First-principles data

Q: What does HSE06 give for a Re substitutional on Ti in LiNbO3-type zinc metatitanate (space group R3c) (1-in-8 replacement)?
A: The computed gap between the highest occupied and lowest unoccupied levels is 2.431 eV and the net spin magnetic moment per cell is 3 Bohr magnetons.

Q: What does EAM (force field) give for TaWAl6 (space group Cmmm)?
A: The average volume per atom is 16.8 Å^3/atom.

Task: estimate the HSE12s+SOC result for a (010)-oriented double perovskite BiLuO₆Sr₂ surface (11.9 Å thick layer).
Answer: electron affinity χ 3.97 eV

Q: What does GGA-PBEsol give for a (112̄0)-oriented NiRhRu₄ surface (space group P3m1) (4.0 Å thick layer)?
A: The surface energy per unit area is 3.32 J m⁻².

Q: What does SevenNet-0 (machine-learned potential) give for B19 IrMo?
A: The average volume per atom is 15.0 Å^3/atom.
Experiment gives IrMo (Pmma) a volume of 14.64 Å³/atom (diffraction).

Q: What does GGA-PBEsol give for a (112̄0)-oriented Cd₂S₃TeZn₂ surface (space group R3m) (6.1 Å thick layer)?
A: The surface energy per unit area is 0.29 J m⁻².

Task: estimate the r²SCAN result for a (110)-oriented AlTi₂W surface (space group Fm3̄m) (4.5 Å thick layer).
Answer: N(E) within ~0.2 eV of EF 1.484 states/eV per atom

Task: estimate the HSE12s result for a (101̄1)-oriented AlB2-type titanium diboride surface (12.1 Å thick layer).
Answer: computed E_gap 0.00 eV
In experiments on bulk TiB2 (P6/mmm), the band gap is 0 eV (a metal, no gap).

Q: What does r²SCAN give for Cs₂Se₄Sn₂Sr (space group C2/m)?
A: The lattice parameter a is 18.44 Å, the unit-cell parameter b is 4.279 Å, the unit-cell edge length c is 9.165 Å, the crystallographic density Dx is 4.700 g/cc, the ⟨dNN⟩ is 2.932 Å and the conventional-cell β is 117.6 degrees.

Task: estimate the r²SCAN result for the (110) surface of Mg4TiPt5 (space group P4/mmm) (4.1 Å film).
Answer: surface energy per unit area 1.53 J m⁻²

Task: estimate the HSE06 result for Fe3Ge (space group Pm-3m).
Answer: N(E) within ~0.4 eV of EF 0.366 states/eV per atom, spin polarisation near the Fermi level -28.39 % and maximum site-projected spin moment 3.004 Bohr magnetons
In the lab, it shows an ordered moment of 2.2 μB (for Fe, by magnetisation measurements).

Task: estimate the vdW-DF2 result for neutral C at an interstitial site in HfN₆Ti₃Zr₂ (space group P2/m) (simulation box of 24 atoms).
Answer: N(E) within ~0.4 eV of EF 0.383 states/eV per atom

Q: What does GGA-PBEsol give for the (010) surface of α-PbO2 (space group Pbcn) (5.9 Å film)?
A: The IP is 7.39 eV.

Q: What does r²SCAN give for Mg3Zn5S5Te3 (space group P3m1)?
A: The lattice parameter a is 4.083 Å and the unit-cell edge length c is 26.77 Å.

Task: estimate the MACE-MPA-0 (machine-learned potential) result for the (10-11) surface of Ca6Sn2O (space group P-3m1) (12.3 Å film).
Answer: surface energy per unit area 0.62 J m⁻²

Task: estimate the GGA-PBEsol result for a (110)-oriented Fe₅Ni₂PdPt₂ surface (space group P4/mmm) (3.7 Å thick layer).
Answer: N(E) within ~0.2 eV of EF 1.017 states/eV per atom, spin polarisation near the Fermi level -59.77 % and maximum site-projected spin moment 3.117 Bohr magnetons

Q: What does r2SCAN+rVV10 give for a (001)-oriented cobalt tellurite surface (space group Pnma) (7.9 Å thick layer) (remark: not the ground state)?
A: The IP is 5.34 eV.

Task: estimate the r2SCAN+rVV10 result for a Fe substitutional on Ni in Hf₃NiSi₃ (space group C2/m) (1-in-6 replacement) (remark: doubtful: it includes the strain energy of another functional's geometry).
Answer: substitution energy E_sub 1.00 eV

Q: What does rev-vdW-DF2 give for a 2D sheet of SeTe₃Zr₂ (space group Pm) (thickness 1 layer)?
A: The N(E) within ~0.2 eV of EF is 0.252 states/eV per atom.

Q: What does BEEF-vdW give for Al₄Ir₃Pt (space group P4/mmm)?
A: The N(E) within ~0.4 eV of EF is 0.212 states/eV per atom.

Q: What does r²SCAN give for the (110) surface of KAs2 (space group C2/m) (13.7 Å film)?
A: The IP is 3.99 eV.

Q: What does MS-B86bl give for Au₂In₂Sn₃ (space group I4mm)?
A: The N(E) within ~0.4 eV of EF is 0.400 states/eV per atom.

Q: What does GGA-PBEsol give for a neutral Fe-site vacancy in Fe₂MnNi₁₂Pt (space group I4/mmm) (32-atom cell, μi = μi(pure element))?
A: The defect formation enthalpy ΔHf is 2.06 eV.

Task: estimate the WC result for a (100)-oriented F₃Li₂Rb surface (space group I4/mmm) (9.6 Å thick layer) (remark: doubtful: it includes the strain energy of another functional's geometry).
Answer: surface energy per unit area 0.40 J m⁻²